{"formula": "NiAuIn2", "sg": "P4/mmm", "case": "at 10 GPa", "xc": "PBEsol", "computed electronic band gap [eV]": 0.0}
{"formula": "orthorhombic LaGaO3", "sg": "Pnma", "xc": "HSE06", "computed electronic band gap [eV]": 5.4, "measured": "band gap 4.4 eV (orthorhombic perovskite)"}
{"formula": "YRbS2", "sg": "No. 194", "case": "+2.25% biaxial strain in the (10-10) plane, other dimensions held", "xc": "r²SCAN50+SOC", "computed electronic band gap [eV]": 5.8, "measured": "YRbS2 (R-3m): band gap 4.04 eV (doped, band edge in photoluminescence excitation)"}
{"formula": "InZnCuBa", "sg": "No. 160", "case": "on the lattice of BaPtZnIn", "xc": "BLYP", "computed electronic band gap [eV]": 0.0}
{"formula": "AlB4N5", "sg": "No. 82", "case": "at 4 GPa", "xc": "DD-RSH-CAM", "computed electronic band gap [eV]": 6.1}
{"formula": "RuMo2TiN2", "sg": "No. 44", "xc": "HISS", "computed electronic band gap [eV]": 0.0}
{"formula": "AgRbCsSb", "sg": "No. 40", "case": "+1.5% biaxial strain in the (001) plane", "xc": "r2SCAN", "computed electronic band gap [eV]": 1.5}
{"formula": "W2Nb2Ge3Si5", "sg": "P4mm", "xc": "HSEsol", "computed electronic band gap [eV]": 0.0}